With r2SCAN+D3(BJ), we obtain for Zr3S3Se2Te (P3m1) a ΔEf of -1.63 eV per atom. In experiments on TiCo2Al (Fm-3m), the ordered moment is 0.35 μB (for Co). With HSE, we obtain for Heusler TiCo2Al (No. 225) (remark: doubtful) a density of electronic states g(E) within roughly 0.2 eV on either side of the Fermi level of 0.198 states/eV per atom, a degree of spin polarisation around EF of 99.16 % and a largest on-site spin moment of 1.083 Bohr magnetons. With PET-OMAD-S (machine-learned potential), we obtain for Zr2Ta2Pt (No. 139) a lowest Γ-point phonon frequency excluding acoustic modes (imaginary reported as negative) of 79.65 cm^-1. With PET-OMat-S (machine-learned potential), we obtain for Y2CuGa (Fm-3m) a lowest Γ-point phonon frequency excluding acoustic modes (imaginary reported as negative) of 63.93 cm^-1.